Crystal	Symmetry	Case	lab value	Method	Result
BiSiTe3	P-31m	-	BiSiTe3 (R-3): band gap 0.25 eV (infrared absorption edge)	HSE06+D3	calculated direct band gap 1.06 eV; calculated band gap in the presence of spin-orbit coupling 0.07 eV; D_calc 6.64 g/cm3; energy above the lowest-energy combination of other phases -37 meV per atom
beta-gallia(100) slab	C2/m	-	-	r2SCAN	γ_surf 0.7 J m⁻²
LuAgSn(11-21) slab	P-62m	-	-	BEEF-vdW, on RPBE's structures	ΔE_ads of O* (DFT, BEEF-vdW) -2.44 eV; adsorption energy ΔE_ads of OOH calculated with the BEEF-vdW functional 1.85 eV; ΔΔE_ads(O − OOH) from DFT with BEEF-vdW -4.29 eV
MgB	R-3m	-	-	r2SCAN	net magnetization 0.0 μ_B/atom
Mg3Rh4B2	P2/m	-	-	r2SCAN	shear elastic modulus 66 GPa; E-modulus 172 GPa
Y3Ni(010) slab	Pnma	-	-	the study of adsorption in HSE06+D4 (starting from r2SCAN's structures)	HSE06-D4 E_ad of H -1.31 eV; hydrogen adsorption energy minus CO adsorption energy from HSE06 with the D4 dispersion correction 1.80 eV
Cu2Ta4O11	C2/c	-	-	HSE06	net magnetization 0.0 μ_B/atom
Ca2MgTeO6	P21/c	(001) surface	-	r2SCAN+rVV10	γ_surf 1.7 J m⁻²
ThCr2Si2-type SmIr2Si2	-	-	-	r2SCAN	energy cost of the most favourable interchange of two atoms of different species 3.39 eV
TlSc24In7S48	R3	-	-	r2SCANh	calculated energy gap 1.9 eV
NaBa2OsO6	Fm-3m	-	volume 14.23 Å³/atom (diffraction)	r2SCAN	average volume per atom 14 A^3/atom
Mg2Ga2S5	P-3m1	-	-	HSE06	calculated energy gap 2.4 eV
Hf2CoPd	Fm-3m	-	-	r2SCAN	shear elastic modulus 50 GPa; E-modulus 135 GPa
ScTiO	P3m1	no spin	-	r2SCAN	average volume per atom 14 A^3/atom
ZrPdSb	Pnma	compare: mixture	-	RPBE against the same mixture relaxed again	RPBE formation energy with respect to the mixture of competing phases 18 meV per atom
HfP2 (hafnium diphosphide)	Pnma	-	-	r2SCAN	net magnetization 0.0 μ_B/atom